Simulation summary

At the r2SCAN+U level, RbMnF4 (space group P21/c, #14) (at a temperature of 300 K) shows a lattice thermal conductivity of 1.1 W/(m K), an isotopically pure lattice thermal conductivity of 1.1 W/(m K), a lattice thermal conductivity in 100 nm grains of 1.0 W/(m K), a lattice thermal diffusivity of 0.45 mm²/s, an isochoric heat capacity of 2.33 MJ/(m³ K) and a heat capacity weighted anharmonic linewidth percent of frequency of 5.5.
At the HSE06 with spin–orbit coupling level, holes in rutile zinc(II) fluoride shows a Seebeck coefficient at 300 K (doping 1e+18 per cm³) of 821 μV/K, a Seebeck coefficient at 300 K (doping 1e+19 per cm³) of 623 μV/K, a Seebeck coefficient at 300 K (doping 1e+20 per cm³) of 425 μV/K and a Seebeck coefficient at 300 K (doping 1e+21 per cm³) of 232 μV/K.
At the r2SCAN+rVV10 level, AgInSnSe4 (space group I-4) (at 300 K) shows a lattice thermal conductivity of 2.0 W/(m K), an isotopically pure lattice thermal conductivity of 2.0 W/(m K), a lattice thermal conductivity in 100 nm grains of 1.2 W/(m K), a lattice thermal diffusivity of 1.4 mm²/s, an isochoric heat capacity of 1.43 MJ/(m³ K) and a heat capacity weighted anharmonic linewidth percent of frequency of 1.8. Experimentally, AgInSnSe4 (alloy, I-42d) has a thermal conductivity of 0.47 W/(m K) (295 K).
According to r2SCAN, BaMg(SO4)2 (space group R-3, #148) (at a temperature of 300 K) has a lattice thermal conductivity within one 100 nm grain (a) of 2.4 W/(m K), a lattice thermal conductivity within one 100 nm grain (b) of 2.4 W/(m K) and a lattice thermal conductivity within one 100 nm grain (c) of 1.4 W/(m K).
At the r2SCAN level, hcp elemental cadmium shows a formation energy of 0.0 eV/atom. In experiments on Cd (α), the formation enthalpy is -0.14 kcal/mol (298 K, relative to gamma Cd).
At the r2SCAN level, La2Si2O7 (lanthanum pyrosilicate) (space group P1, #1) (at a temperature of 300 K) shows a lattice thermal conductivity (a) of 2.4 W/(m K), a lattice thermal conductivity (b) of 2.0 W/(m K) and a lattice thermal conductivity (c) of 1.8 W/(m K).
At the r2SCAN level, scheelite-type barium tungsten oxide (space group I41/a, #88) shows a strongest Raman line of 938 cm-1, a strongest Raman line percent of area of 34, a strongest Raman line efficiency of 200 ×10⁻⁹ per cm per sr, a total Raman efficiency of 570 ×10⁻⁹ per cm per sr and a mean electronic permittivity of 3.27.
According to r2SCAN, YCuO3 (space group Pbcm, #57) (at a temperature of 300 K) has a frequency below which heat is carried (50%) of 69 cm-1 and a frequency below which heat is carried (90%) of 177 cm-1.
At the HSE06 level, electrons in Nd2Ti2O5S2 (space group I4/mmm) shows a Seebeck coefficient at 600 K (doping 1e+18 per cm³) of -628 μV/K, a Seebeck coefficient at 600 K (doping 1e+19 per cm³) of -430 μV/K, a Seebeck coefficient at 600 K (doping 1e+20 per cm³) of -233 μV/K and a Seebeck coefficient at 600 K (doping 1e+21 per cm³) of -59 μV/K.
At the r2SCAN+U level, CrVMo2O6 (space group R3) shows a formation energy of -2.2 eV/atom.
According to r2SCAN, BaMnP2S8 (space group P-3) has a vibrational free energy (50 K) of 44 meV/atom, a vibrational free energy (100 K) of 41 meV/atom, a vibrational free energy (200 K) of 26 meV/atom, a vibrational free energy (298 K) of 1 meV/atom, a vibrational free energy (600 K) of -115 meV/atom and a vibrational free energy (1000 K) of -328 meV/atom.
At the r2SCAN level, ThO2 (space group Fm-3m) (at 300 K) shows a median free path (heat carriers) of 21 nm, a median speed (heat carriers) of 3.2 km/s and a median lifetime (heat carriers) of 8.0 ps.